{"compound": "Ba₂ZrS₄", "space_group": "I4/mmm", "system": "geometry: r2SCAN-rVV10", "method": "CAM-B3LYP", "computed direct gap E_g^dir [eV]": 4.17}
{"compound": "rock-salt LiCl", "space_group": "Fm-3m", "method": "r2SCAN+rVV10", "TO phonon wavenumber at the Brillouin zone centre [cm^-1]": 208, "experimental value": "zone-centre TO phonon = 191 cm⁻¹ (table mostly at 300 K)"}
{"compound": "rock-salt CaS", "space_group": "Fm3̄m", "system": "structure from r2SCAN relaxation", "method": "r2SCAN with independent particles and HSE06's gap", "clamped-ion dielectric permittivity ε(∞)": 4.50}
{"compound": "β-Ga2O3", "space_group": "C2/m", "method": "r2SCAN", "atomic volume [Å³/atom]": 10.5, "experimental value": "volume = 10.44 Å³/atom (273 K, diffraction)"}